First-principles data

When a sheet of MgCd2Cl6 (P-31m) (2 layers) is calculated with HSE06@PBE, the E_vac − E_CBM is 3.54 eV.
When rhombohedral ordered AlAs0.8Sb0.2(11-20) (R3m, rhombohedral) (8.2 Å film) is calculated with r2SCAN, the E_vac − E_CBM is 4.23 eV.
When the (100) surface of WTiO4 (Imm2) (6.0 Å film) is calculated with PBE, the E_vac − E_CBM is 4.03 eV.
We ran SCAN on β-Si3N4(0001) (P63/m, hexagonal) (7.3 Å film) and found that its E_vac − E_CBM is 3.74 eV. As measured, Si3N4 (amorphous) has an electron affinity of 2.1 eV.
When a (100) slab of TiO2(B) (C2/m, monoclinic) (5.8 Å film) is calculated with LDA, the E_vac − E_CBM is 4.93 eV. In experiments on TiO2 (rutile, P42/mnm), the electron affinity is 3.9 eV (approximate).
When a two-dimensional crystal of alpha-GeSe (Pnma, orthorhombic) (3 layers) is calculated with rev-vdW-DF2, the E_vac − E_CBM is 3.84 eV. Experimentally, GeSe (Pnma) has an electron affinity of 4.27 eV (ionisation energy less the band gap).
When a two-dimensional crystal of trigonal HfSSe (P3m1, trigonal) (1 layer) is calculated with rSCAN (remark: doubtful), the E_vac − E_CBM is 5.02 eV.
When cubic GaAs(110) (6.0 Å film) is calculated with WC, the E_vac − E_CBM is 4.80 eV. In the lab, it shows an electron affinity of 4.07 eV (single crystal, (110) face, photoelectric threshold minus gap).
We ran PBEsol on the (100) surface of YTaO4 (P21) (15.3 Å film) and found that its E_vac − E_CBM is 3.98 eV.
When monoclinic ordered Ga0.25Al0.75As0.75Sb0.25(010) (Cm, monoclinic) (6.1 Å film) is calculated with PBE+D3(BJ), the E_vac − E_CBM is 4.88 eV.
When the (110) surface of chalcopyrite CuInS2 (I-42d) (3.9 Å film) is calculated with PBEsol, the E_vac − E_CBM is 4.02 eV. Experimentally, CuInS2 (chalcopyrite, I-42d) has an electron affinity of 4.04 eV.
We ran HSE06@PBE on a two-dimensional crystal of tetragonal WAu2S4 (P-42m, tetragonal) (1 layer) and found that its E_vac − E_CBM is 3.63 eV.